Calculated properties

With SCAN, we obtain for Ge7 Pb1 (No. 115) a mean atomic volume of 24.7 Å³ per atom.
Calculations on BiF3 (P63/mmc) (at 5 GPa) with PBEsol+D3(BJ) yield a mean atomic volume of 12.1 Å³ per atom. Experiment gives BiF3 (Fm-3m) at ambient pressure a volume of 12.10 Å³/atom (295 K, diffraction).
With DFT-r2SCAN, we obtain for Ag1 Bi1 Ca1 (No. 187) a mean atomic volume of 27.5 Å³ per atom.
Calculations on As1 Rh1 (No. 62) (+1.6% uniaxial strain along [001]) with PET-OMAD-S (machine-learned potential) yield a mean atomic volume of 15.4 Å³ per atom. Experimentally, unstrained As1 Rh1 (Pnma) has a volume of 15.09 Å³/atom (diffraction).
Calculations on cubic CsPbCl$_3$ (No. 221) with DFT-PBEsol yield a mean atomic volume of 35.4 Å³ per atom. Experimentally, it has a volume of 35.22 Å³/atom (diffraction).
With rev-vdW-DF2, we obtain for Pt2 Se4 Te2 Zr1 (No. 8) a mean atomic volume of 24.1 Å³ per atom.
Calculations on Ag3 P1 S4 (No. 121) (-3% biaxial strain in the (001) plane) with DFT-r2SCAN yield a mean atomic volume of 21.3 Å³ per atom. When unstrained Ag3 P1 S4 (Pmn21) is measured, the volume is 21.32 Å³/atom (diffraction).
Calculations on Mo4AlRuN2 (P-6m2) with MACE-MPA-0 (machine-learned potential) yield a mean atomic volume of 12.5 Å³ per atom.